Simulation summary

When Hg4SSe2Te [C2, No. 5] is calculated with Stillinger-Weber (force field), the aggregate shear-wave velocity VS is 1.504 km/s and the Debye temperature (elastic) is 164.4 K.
We ran PET-OMat-S (machine-learned potential) on Ca2GeSb2 [Cmc21] (remark: without LO-TO splitting) and found that its ω_max(Γ) is 199 cm⁻¹.
When Mg2SiO4 [P-3m1] is calculated with SOGGA, the V/N is 10.4 Å3/atom. In the lab, Mg2SiO4 (Pnma) shows a volume of 10.37 Å³/atom (diffraction).
We ran GW (G0W0 from r2SCAN) on As2GeTe4 [R-3m, No. 166] (remark: doubtful) and found that its calculated minimum vertical band gap is 0.342 eV.
We ran SevenNet-0 (machine-learned potential) on Hf2OZr2 [P4/mmm, No. 123] (remark: without LO-TO splitting) and found that its ω_max(Γ) is 316 cm⁻¹.
When FeGeMnRh [F-43m, No. 216] is calculated with hybrid DFT (HSE06) (remark: doubtful: the run may have ended in a false, metastable or unconverged electronic or spin state), the net spin moment is 1.68 μB/atom.
We ran DFT (r2SCAN) on CrHf2Mn [Fm-3m, No. 225] (under uniaxial strain of -3% in the [111] direction) and found that its N(E) within ~0.2 eV of EF is 0.595 states/eV per atom, its ⟨vF⟩ is 3.512 10⁵ m/s, its electron spin polarization in an energy window around EF is -72.03 %, its maximum local spin moment is 2.802 μB, its elastic strain energy is 8.131 meV per atom and its uniaxial stress (tension positive) is -5.264 GPa.
We ran DFT (r2SCAN) on AlMg2N4Sb [Pmn21, No. 31] (under uniaxial strain of +0.75% in the [001] direction) and found that its V/N is 12.6 Å3/atom.
When Ag2CdSnTe4 [I-42m] is calculated with hybrid DFT (HSE06), the calculated energy gap is 0.57 eV.
We ran WC on tetragonal O3W [P4/ncc, No. 130] ([001] axis strained by +1.5%, remaining dimensions unchanged) (remark: doubtful) and found that its direction-averaged hole mass mh (harmonic mean) is 3.673 m₀.
We ran PET-OMat-S (machine-learned potential) on Al6Co5Mn [Cmmm, No. 65] and found that its incompressibility is 169 GPa.
When GeNi3Se4 [Pc, No. 7] is calculated with vdW-DF2, the N(E) within ~0.4 eV of EF is 0.783 states/eV per atom.
We ran DFT-PBEsol on ErTi2Ga4 [I4/mmm] (+1.5% biaxial strain in the (001) plane, other dimensions held) (remark: doubtful: a control may not isolate what it is meant to, or may not be quite as described) and found that its elastic strain energy is 7.301 meV per atom and its ⟨σ∥⟩ (tension positive) is 3.787 GPa.
We ran HSEsol+SOC on AgGa5In [P4/mmm, No. 123] (-1.2% biaxial strain parallel to (110)) and found that its calculated energy gap is 0.00 eV.
When HfMg2N4Zr [P2/m, No. 10] (-1% biaxial strain parallel to (001)) is calculated with hybrid DFT (HSE06), the calculated minimum vertical band gap is 2.039 eV, the direction-averaged hole mass mh (harmonic mean) is 0.471 m₀, the elastic strain energy is 3.442 meV per atom and the ⟨σ∥⟩ (tension positive) is -4.973 GPa.
When Se5Te3VZr3 [P3m1, No. 156] is calculated with HSE03, the net spin moment is 0.12 μB/atom.
We ran DFT-PBEsol on Hf2InP [P63/mmc, No. 194] and found that its N(E) within ~0.2 eV of EF is 0.291 states/eV per atom.
When AsGa2In2N3 [P3m1, No. 156] (under uniaxial strain of +1.6% in the [0001] direction) is calculated with DFT-PBEsol, the N(E) within ~0.2 eV of EF is 0.099 states/eV per atom, the elastic strain energy is 2.030 meV per atom and the uniaxial stress (tension positive) is 2.672 GPa.
We ran DFT (LDA) on Nb2Re2S5Te3 [P3m1, No. 156] (+2% biaxial strain parallel to (0001)) and found that its N(E) within ~0.4 eV of EF is 0.740 states/eV per atom.
We ran DFT (LDA) on CrS [P63/mmc, No. 194] (+1.2% biaxial strain parallel to (0001)) and found that its elastic strain energy is 0.988 meV per atom and its ⟨σ∥⟩ (tension positive) is 1.188 GPa.
We ran PET-OMat-S (machine-learned potential) on B4Nb [Immm, No. 71] and found that its arithmetic mean of the Voigt and Reuss shear moduli is 174.8 GPa, its E_VRH is 418.1 GPa, its VRH Poisson's ratio is 0.196, its aggregate compressional wave velocity VP is 9.709 km/s, its aggregate shear-wave velocity VS is 5.970 km/s and its Debye temperature (elastic) is 935.3 K.
When Co2P [I4/mmm] is calculated with hybrid DFT (HSE06), the formation energy is -0.25 eV/atom. Experimentally, Co2P (Pnma) has a formation enthalpy of -45 kcal/mol, or -0.65 eV/atom (298 K).
When Ag3Cu3Ga2 [Pmmm] (on the lattice of Pd3Cu3Ga2) is calculated with r2SCAN+SOC, the calculated energy gap is 0.00 eV.
We ran DFT (r2SCAN) on CoIrLaO6 [P312, No. 149] (at 8 GPa) and found that its V/N is 12.2 Å3/atom.